DFT results

Cs3AgSe2 in R-3c, V_Ag[0] center, Ag-rich by r²SCAN+rVV10 => formation energy 1.30 eV
tetragonal CaTiO3 in I4/mcm by DFT-HSE06 => calculated band gap 3.84 eV [measured: CaTiO3 (Pnma): band gap = 3.4 eV (single crystal)]
CON2S2 in P212121 by DFT-HSE06 => calculated least direct gap 3.48 eV
Ti63Fe in Fmm2 by DFT-PBEsol => formation energy 0.02 eV/atom
Fe5CoGa2 in P-4m2, (113) surface by DFT-r2SCAN => surface energy 2.06 J/m2
Hg3CdS4 in I-42m, (110) surface by r²SCAN+rVV10 => surface energy 0.42 J/m2
Mo2BeB in Amm2 by DFT-r2SCAN => formation energy -0.44 eV/atom
Ac4GeTe3 in Cmmm by r²SCAN+rVV10 => calculated band gap 0.00 eV
MnAl2 in Immm, double counting: fixed, kelvin: 600 by r²SCAN+DMFT at 600 K with a fixed double counting => magnetic ions' share of the states at the poorer edge of the gap by DMFT, taken as 0 if there is no gap or a wide band sets it 0.00 %
YZr5N4 in C2/m by DFT-PBEsol => shear modulus 101 GPa, Young's modulus 256 GPa
Tm2Te5O13 in P-1 by r²SCAN+rVV10 => shear modulus 35 GPa, Young's modulus 86 GPa
HfZr2N4 in Cmcm by DFT-HSE06 => calculated band gap 0.70 eV
CaPtSn in Pnma by DFT-r2SCAN => density 8.76 g/cm³, energy above competing phases -81 meV/atom, cohesive energy 4.66 eV/atom, states at Fermi level 0.38 per eV per atom
Cs2Li3GaO4 in Ibam by DFT-r2SCAN => depth of the self-trapped hole's level 1.95 eV, hole self-trapping energy 0.738 eV
Ru11ReO48 in P1 by r²SCAN+rVV10 (remark: the magnetic order is undecided) => largest atomic moment 0.63 μB, magnetisation 0.01 T, lead of parallel spins over the best other order 0.0 meV per magnetic atom
Sr3CaO4 in Pm-3m, N_i center by the study of a defect (r²SCAN, against HSE06's band edges) => defect's formation energy in mid-gap, under the growth that favours it 3.98 eV, interstitial's formation energy in mid-gap, from its element 2.95 eV
Zr2WO6 in C2/m, (001) slab by r²SCAN+U+rVV10 => ionization potential 5.80 eV
DyPt3Si2 in Imma, (121) surface by DFT-r2SCAN => surface energy 1.01 J/m2
BiScSe3 in Pnma, (001) slab by the study of adsorption in HSE06+D4 (starting from r²SCAN+rVV10's structures) => adsorption energy of H2O by HSE06+D4 -0.53 eV
Zr4BN3 in Cmcm by DFT-r2SCAN => formation energy -1.65 eV/atom
MgHgSe2 in P-4m2 by DFT-HSE06 => calculated band gap 1.51 eV
TaWO5 in C2/c by r²SCAN+U => largest atomic moment 0.41 μB, magnetisation 0.00 T, lead of parallel spins over the best other order -6 meV per magnetic atom
Ca2(Se2O5)(SeO3) in P-1 by r²SCAN+rVV10 => volume 14.6 Å³/atom
CaZr(BO3)2 in R-3 by r²SCAN+rVV10 => volume 11.2 Å³/atom
SrLaNiRuO6 in Cm by DFT-r2SCAN => volume 12.1 Å³/atom
PbTi2O6 in Pbcn by DFT-r2SCAN => binding energy of a hydrogen-like donor 14.7 meV, orbital radius of a hydrogen-like donor 11.9 Å, static permittivity that screens a point charge 41.1
Zn17MnW18N36 in P-3m1, (01-11) slab by DFT-r2SCAN (remark: may be polar) => surface energy 2.25 J/m2
BaSrCaPd3O6 in Fmmm, nonmagnetic calculation by DFT-r2SCAN => shear modulus 24.8 GPa, Young's modulus 67.9 GPa
ZrMnGe in Pnma by DFT-r2SCAN => shear modulus 86 GPa, Young's modulus 208 GPa
Ta11IrSi24 in C2 by DFT-r2SCAN => magnetic moment 0.00 μB/atom
Sc4GaS6 in Cmcm by r²SCAN+rVV10 => shear modulus 38 GPa, Young's modulus 94 GPa
Hg3SeS2 in Cc by r²SCAN+rVV10 => bulk modulus 59 GPa